Task: estimate the GGA-PBEsol result for WRu2IrO8 [Imm2] (at 10 GPa).
Answer: density of states within about 0.4 eV of the Fermi level 0.389 states/eV per atom

Q: What does GGA-PBEsol give for GeSi₁₁ [Cm] ((001) plane strained biaxially by -0.8%)?
A: The volume is 20.1 Å³/atom.

Task: estimate the GGA-PBEsol result for CdP4 [P21/c].
Answer: volume 20.1 Å³/atom
Experimentally, it has a volume of 20.67 Å³/atom (diffraction).

Task: estimate the r²SCAN result for tetrataenite (NiFe).
Answer: density of states within about 0.2 eV of the Fermi level 0.594 states/eV per atom, mean Fermi velocity 5.227 10⁵ m/s, spin polarisation near the Fermi level -55.56 % and largest spin moment on one atom 2.896 μB
Experimentally, Fe0.5Ni0.5 (alloy, Fm-3m) has an ordered moment of 2.54 μB (single crystal, for Fe, 300 K, disordered, neutron scattering).

Q: What does PBE+D3(BJ) give for TiVS₄ [P-3m1] ((0001) plane strained biaxially by -2.4%) (remark: doubtful)?
A: The energy relative to the unstrained cell is 10.10 meV/atom.

Task: estimate the GGA-PBEsol result for ordered NiGe₀.₅Si₀.₅ [Pmn2₁] (+0.75% [001] uniaxial strain).
Answer: longest distance from Ni to its first shell of neighbours 2.832 Å and mean transverse strain -0.259 %

Q: What does DFT-LDA give for Ag₂BaSnS₄ [C2/m] (remark: doubtful)?
A: The density of states within about 0.2 eV of the Fermi level is 0.322 states/eV per atom.

Q: What does MACE-MPA-0 (machine-learned potential) give for RuCoSi4 [R-3m]?
A: The elastic constant C11 is 198.0 GPa, the elastic constant C12 is 142.7 GPa, the elastic constant C13 is 149.6 GPa, the elastic constant C33 is 218.7 GPa and the elastic constant C44 is 30.26 GPa.